[r2SCAN] tetragonal silver indium selenide: lattice constant a = 6.150 Å, cell length c = 11.872 Å [observed: a = 6.104, c = 11.714 Å (powder, X-ray diffraction)]
[BEEF-vdW] inverse spinel NiFe2O4 in Imma (remark: without LO-TO splitting): highest-frequency Γ mode without LO–TO splitting = 592 cm-1 [observed: NiFe2O4 (spinel, Fd-3m): highest zone-centre phonon 700 cm⁻¹ (powder, Raman)]
[r2SCAN] B1 lanthanum monotelluride: B0 = 58 GPa [observed: bulk modulus 55 GPa]
[PBEsol] KInSe2 in C2/c: lattice constant a = 11.431 Å, length of lattice vector b = 11.443 Å, cell length c = 15.645 Å, crystallographic angle β = 100.49 degrees